## monoclinic strontium magnesium gallium arsenide (Sr$_{2}$MgGa$_{2}$As$_{4}$) (C2/m, no. 12)
HSE06 results
remark: doubtful
calculated VBM–CBM gap: 0.3 eV

## rhombohedral NiSbSn (R-3m, no. 166), -1.5% (0001) biaxial strain
PBEsol results
calculated VBM–CBM gap: 0.0 eV

## hexagonal hafnium molybdenum phosphide (HfMo$_{6}$P$_{4}$) (P-6m2, no. 187), P = 6 GPa
HSE06 results
calculated VBM–CBM gap: 0.0 eV

## cubic barium strontium iridium sulfide (Ba$_{2}$SrIrS$_{6}$) (Fm-3m, no. 225)
GAM results
remark: doubtful: a missing or small moment may come from starting with too little spin, or none
calculated VBM–CBM gap: 0.0 eV

## rhombohedral calcium bismuth oxide (CaBiO$_{3}$) (R-3, no. 148)
PBEsol results
calculated VBM–CBM gap: 0.8 eV

## trigonal niobium tungsten molybdenum selenide (NbW$_{2}$MoSe$_{8}$) (P3m1, no. 156)
r2SCAN results
calculated VBM–CBM gap: 0.0 eV

## orthorhombic scandium bismuth oxide (ScBiO$_{4}$) (Cmmm, no. 65)
LMBJ results
calculated VBM–CBM gap: 2.0 eV

## tetragonal In$_{2}$CuPt$_{2}$MnTi$_{2}$ (P-4m2, no. 115)
HSEsol results
remark: doubtful: the cell isn't fully relaxed
calculated VBM–CBM gap: 0.0 eV

## rhombohedral magnesium mercury sulfide (MgHg$_{5}$S$_{6}$) (R32, no. 155)
r2SCAN+D3(BJ) results
calculated VBM–CBM gap: 0.4 eV

## SnTe (Pnma), +1% uniaxial strain along [010]
BEEF-vdW results
calculated VBM–CBM gap: 0.5 eV
measured: SnTe (phase not stated): band gap = 0.3 eV (8e+20 carriers per cm³, 4.2 K, p-type, tunnelling)

## trigonal BeHg$_{5}$S$_{3}$Se$_{3}$ (P3m1, no. 156)
N12 results
calculated VBM–CBM gap: 0.0 eV

## Ru2CeAs2 (I4/mmm, No. 139), +2% biaxial strain in the (001) plane
HSE06 results
calculated VBM–CBM gap: 0.0 eV

## orthorhombic GaZnNO (Pca2$_{1}$, no. 29), +1.5% [100] uniaxial strain
mBJ results
calculated VBM–CBM gap: 2.7 eV

## tetragonal CTe$_{2}$ (P4$_{2}$/mnm, no. 136), P = 1.5 GPa
B3PW91 results
calculated VBM–CBM gap: 1.3 eV

## hexagonal zinc telluride (ZnTe) (P6$_{3}$/mmc, no. 194)
WC results
calculated VBM–CBM gap: 0.0 eV
measured: ZnTe (phase not stated): band gap = 2.26 eV (300 K, direct; zincblende and wurtzite not distinguished)

## monoclinic Fe-Pt compound Fe$_{5}$Pt$_{2}$ (C2/m, no. 12), lattice fixed to that of Fe$_{5}$Co$_{2}$
PBEsol results
calculated VBM–CBM gap: 0.0 eV

## monoclinic scandium tungsten nitride (ScWN$_{3}$) (C2/m, no. 12), lattice fixed to that of YWN$_{3}$
HSE06 results
calculated VBM–CBM gap: 1.5 eV

## rhombohedral thallium gallium fluoride (TlGaF$_{6}$) (R-3, no. 148), +3% (0001) biaxial strain
WC results
calculated VBM–CBM gap: 2.9 eV

## D019 Co$_{3}$Mo
HSE06 results
remark: doubtful
calculated VBM–CBM gap: 0.0 eV

## monoclinic In$_{4}$S$_{4}$TeSe (Cm, no. 8)
rev-vdW-DF2 results
remark: doubtful: the gap is so narrow that the bands may be crossed or inverted
calculated VBM–CBM gap: 0.0 eV

## Ba3Nb2O8 (R-3m), on the lattice of Sr3Nb2O8
HSE06 results
calculated VBM–CBM gap: 6.3 eV

## orthorhombic Al$_{5}$InPAs$_{5}$ (Pmm2, no. 25)
mTASK results
calculated VBM–CBM gap: 2.5 eV

## tetragonal Co-Pd-Zn compound CoPd$_{2}$Zn (P4mm, no. 99), +0.75% (001) biaxial strain
HSE06 results
calculated VBM–CBM gap: 0.0 eV

## rhombohedral lanthanum titanium oxide (La$_{4}$Ti$_{3}$O$_{12}$) (R-3, no. 148), (11-20)-plane biaxial strain: -3%, cell clamped out of plane
HSE06 results
calculated VBM–CBM gap: 4.4 eV
measured: unstrained La4Ti3O12 (R-3): band gap = 3.9 eV (powder, diffuse reflectance)

## tetragonal calcium indium zinc silicide (CaInZnSi$_{2}$) (I-4m2, no. 119)
SCAN results
calculated VBM–CBM gap: 0.0 eV

## orthorhombic magnesium gallium oxide (MgGa$_{2}$O$_{4}$) (Cmce, no. 64)
DD-RSH-CAM results
calculated VBM–CBM gap: 5.5 eV

## trigonal Ti$_{2}$TaSi$_{3}$C$_{6}$ (P3m1, no. 156)
HSE06 results
calculated VBM–CBM gap: 0.0 eV

## triclinic indium aluminum gallium selenide (In$_{2}$AlGa$_{3}$Se$_{6}$) (P-1, no. 2), P-1 site ordering, fraction of unlike pairs = 40%
M06-2X results
calculated VBM–CBM gap: 3.8 eV

## Ni3PdAu4Bi8 (P-3m1)
SOGGA results
calculated VBM–CBM gap: 0.0 eV

## orthorhombic magnesium lanthanum aluminum oxide (MgLaAlO$_{4}$) (Aem2, no. 39)
HSE06 results
calculated VBM–CBM gap: 4.1 eV

## cubic perovskite SnSrO$_{3}$, -1.5% (111) biaxial strain
HSE06 results
calculated VBM–CBM gap: 3.4 eV
measured: unstrained SnSrO3 (Pnma): band gap = 3.93 eV

## tetragonal CsHBr$_{2}$ (I4/mcm, no. 140), shear strain of +0.75% between the [110] and [001] directions
DD-r2SCANH results
calculated VBM–CBM gap: 7.3 eV